Calculated properties

Crystal  Space group  Case  experimental value  Functional  Remark  Volume [Å³ per atom]
As1 In2 P1  #115  -  -  DFT (r2SCAN)  -  27.1
LaYO3 (lanthanum yttrium oxide)  #156  under 7.5 GPa pressure  -  vdW-DF-cx  -  14.1
Fe2Sb  P4/nmm  -  -  DFT-PBE  not the ground state; doubtful  15.6
N1 Nb2 O1  #166  -  -  DFT-PBE  -  11.4
Co1 Ni1 O2  #166  -  -  RPBE  -  9.6
chalcopyrite lithium indium telluride  #122  -  -  PBE+D3(BJ)  -  32.0
Hf1 N2 V1 W2  #99  under 8 GPa pressure  -  DFT (LDA)  -  11.4
alpha-gallium orthophosphate  -  -  volume = 12.74 Å³/atom (293 K, diffraction)  PET-OMAD-S+D3(BJ) (machine-learned potential)  -  12.5
Co2 Rh1  #187  -  -  DFT-PBE  -  12.2
Mg2InGaO5  P63/mmc  -  -  SevenNet-l3i5 (machine-learned potential)  -  12.2
Nb1 O6 Ru1 Sr2  #123  -  -  DFT-PBE  -  13.0
perovskite BaZrS3  Pnma  +1% biaxial strain in the (100) plane  -  DFT-PBEsol  -  23.7